crystal, space group, system, functional, remark, result, lab value
trigonal In2GaPBi2, P3m1, -, DFT (PBEsol), -, bulk modulus B 45 GPa, -
monoclinic V2ZnTe4, C2/m, -, r2SCAN+rVV10, -, total magnetic moment per atom 0.57 μB per atom, -
IrNi, P4/mmm, -, DFT (PBEsol), -, calculated VBM–CBM gap 0.00 eV, -
monoclinic ordered Sc0.25Al0.75N, Pm, -, PET-OMat-S+D3(BJ) (machine-learned potential), -, mean atomic volume 11.3 Å3/atom, -
monoclinic ordered CaZn0.5Cd0.5Si, C2/m, -, DFT (PBEsol), -, isotropic aggregate VS 3.125 km/s; Debye temperature from elastic constants 369.8 K, -
alpha-Ti, P63/mmc, "+1% uniaxial strain along [11-20], other dimensions held", DFT-LDA, -, lowest optical-branch frequency at the BZ center (negative for an imaginary mode) 101.5 cm-1, -
monoclinic ScTaO4 (scandium tantalate), C2/m, -, r2SCAN+D3(BJ)-ATM, without LO-TO splitting, top zone-centre optical mode 879 cm-1, -
orthorhombic PbSrSb2O4Cl2, Amm2, -, TM, -, mean atomic volume 18.5 Å3/atom, -
hexagonal Ca3SeC3, P-6m2, -1.5% strain applied along the [0001] axis, SevenNet-l3i5 (machine-learned potential), -, lowest optical-branch frequency at the BZ center (negative for an imaginary mode) 80.51 cm-1, -
Ta3Al2Si4, C2, -, hybrid DFT (HSE06), -, calculated VBM–CBM gap 0.00 eV, -
monoclinic Ag3Sb11, Cm, -, AM05, -, formation energy 0.17 eV/atom, -
hexagonal ZnTe (zinc telluride), P6422, +2.4% biaxial (11-20) strain at constant perpendicular cell length, SevenNet-0+D3(BJ) (machine-learned potential), without LO-TO splitting, top zone-centre optical mode 157 cm-1, "unstrained ZnTe (zinc blende, F-43m): highest zone-centre phonon 177 cm⁻¹ (single crystal, 300 K, off-resonance Raman)"